DFT results

When Zr3LuN4 (space group Cmmm, #65) is calculated with DFT (PBEsol), the elastic-constant Debye temperature TD is 628.7 K.
We ran rigid-ion Morse (force field) on zirconium germanate (space group Cmmm, #65) (+1.5% biaxial strain in the (001) plane, other dimensions held) and found that its elastic strain energy is 9.513 meV atom⁻¹ and its average in-plane stress (tensile positive) is 8.854 GPa.
We ran SevenNet-0+D3(BJ) (machine-learned potential) on TiBaP2O8 (space group P-3m1, #164) (remark: without LO-TO splitting) and found that its highest optical phonon frequency at Γ is 1139 cm-1.
When ordered Cd0.4Mg0.6S0.4Te0.6 (space group R3m, #160) (+2% biaxial strain in the (0001) plane) is calculated with DFT (PBEsol), the min. optical phonon freq. at Γ (imag. as negative) is 23.16 cm-1.
We ran r2SCAN meta-GGA on Ga2Co3Ge2 (space group Immm, #71) and found that its min. optical phonon freq. at Γ (imag. as negative) is 95.98 cm-1.
When ZrTiMo2S8 (space group Cm) is calculated with HSE06+D3(BJ), the formation energy per atom is -1.18 eV per atom.
We ran DFT (PBEsol) on CuLi4NCl2 (space group Immm, #71) and found that its isotropic aggregate VS is 3.096 km s⁻¹ and its elastic-constant Debye temperature TD is 412.7 K.
We ran r2SCAN meta-GGA on Pt4SiP (space group R-3m, #166) (on the lattice of Rh4SiP) and found that its calculated band gap is 0.00 eV.
We ran SG4 on ZrAg2RbKTe4 (space group P2, #3) and found that its formation energy per atom is -0.69 eV per atom.
When CrV3 (space group Fm-3m, #225) is calculated with M06-SX, the D(E) averaged from about 0.2 eV below to about 0.2 eV above EF is 0.863 states/eV per atom and the Fermi velocity averaged over the Fermi surface is 6.857 10⁵ m/s.
When PbCa2I6 (space group C2/m, #12) is calculated with rVV10 (remark: doubtful), the hole eff. mass (directional harmonic avg.) is 0.982 m_e.
When Sr2AsI (space group R-3m, #166) (+1.5% uniaxial strain along [1-100]) is calculated with r2SCAN meta-GGA, the calculated band gap is 1.83 eV.
We ran SOGGA on NiVSi (space group P6_3/mmc, #194) and found that its formation energy per atom is -0.62 eV per atom.
When orthorhombic SiS2 (space group Ibam) (+1.5% uniaxial strain along [100]) is calculated with DD-RSH-CAM, the calculated band gap is 5.17 eV.
When Ag3SO4F (space group P-43m, #215) (-3% uniaxial strain along [110], other dimensions held) is calculated with DFT-LDA, the elastic strain energy is 3.976 meV atom⁻¹ and the stress along the uniaxial loading direction (positive for tension) is -3.429 GPa.
We ran DFT (PBEsol) on AgTi2As3 (space group P-4m2) and found that its D(E) averaged from about 0.2 eV below to about 0.2 eV above EF is 0.508 states/eV per atom, its G_VRH is 39.62 GPa, its VRH-averaged elastic modulus E is 107.4 GPa, its elastic stiffness constant C11 is 197.7 GPa, its elastic stiffness constant C12 is 116.7 GPa and its elastic stiffness constant C13 is 74.13 GPa.
When cubic BAs (space group F-43m) is calculated with r2SCAN meta-GGA, the calculated band gap is 1.37 eV. In experiments on it, the band gap is 1.82 eV (zincblende).
When B2PN (space group Amm2) is calculated with vdW-DF3-opt2, the volume is 12.2 Å^3/atom.
When HfGe2 (space group Cmcm) (-4.5% biaxial strain in the (010) plane, other dimensions held) is calculated with r2SCAN meta-GGA, the min. optical phonon freq. at Γ (imag. as negative) is 91.43 cm-1.
When Cd2BaO3 (space group Immm, #71) is calculated with AM05, the volume is 15.5 Å^3/atom.
We ran BEEF-vdW on TaMoCuPt (space group Pmmm) and found that its formation energy per atom is -0.15 eV per atom.
When Al2NiRu2 (space group I4mm, #107) is calculated with BEEF-vdW, the D(E) averaged from about 0.4 eV below to about 0.4 eV above EF is 1.124 states/eV per atom.
When ordered Ta0.5Nb0.5As2 (space group Cm, #8) (+1.5% uniaxial strain along [001]) is calculated with DFT (PBEsol) (remark: without LO-TO splitting), the highest optical phonon frequency at Γ is 283 cm-1.
We ran PBEsol+D3(BJ) on Sn3CdZnO8 (space group Cm, #8) (+1% uniaxial strain along [010]) and found that its elastic strain energy is 0.903 meV atom⁻¹ and its stress along the uniaxial loading direction (positive for tension) is 2.216 GPa.
When In2GaN3 (space group P-3m1) (-1% biaxial strain in the (0001) plane) is calculated with DFT (PBEsol), the out-of-plane strain ε⊥ for the (0001) orientation is 0.504 %.
We ran DFT (PBEsol) on copper dialuminide (space group Cmcm, #63) and found that its λep is 0.439 and its average distance an electron travels between collisions at 300 K is 11.78 nm.
We ran HSE06 hybrid DFT on ordered PbS0.25Se0.25Te0.5 (space group R3m, #160) (remark: without LO-TO splitting) and found that its highest optical phonon frequency at Γ is 253 cm-1.
We ran HSE06+D3 on Br3F (space group Cmc2_1, #36) (at 2 GPa) and found that its lattice parameter a is 6.728 Å, its b-axis length is 8.257 Å, its length of lattice vector c is 7.357 Å, its density is 4.204 g/cm3, its average nearest-neighbor distance ⟨dNN⟩ is 2.102 Å and its shortest F nearest-neighbour distance is 1.865 Å.
When ordered Mg0.2Zn0.8Se0.8Te0.2 (space group Imm2, #44) is calculated with WC, the formation energy per atom is -0.66 eV per atom.
When ordered GaP0.4As0.6 (space group C2, #5) (on the lattice of In5P2As3) is calculated with r2SCAN meta-GGA, the average nearest-neighbor distance ⟨dNN⟩ is 2.580 Å and the average distance from the Ga site to its 4 nearest neighbors is 2.610 Å.
We ran AM05 on TiNbMo6 (space group Amm2) and found that its D(E) averaged from about 0.2 eV below to about 0.2 eV above EF is 0.589 states/eV per atom.
When α-lithium magnesium nitride (space group F-43m, #216) is calculated with GLLB-SC, the calculated direct band gap is 4.609 eV. Experimentally, LiMgN (alloy, Fm-3m) has a band gap of 3.2 eV (photoacoustic spectroscopy).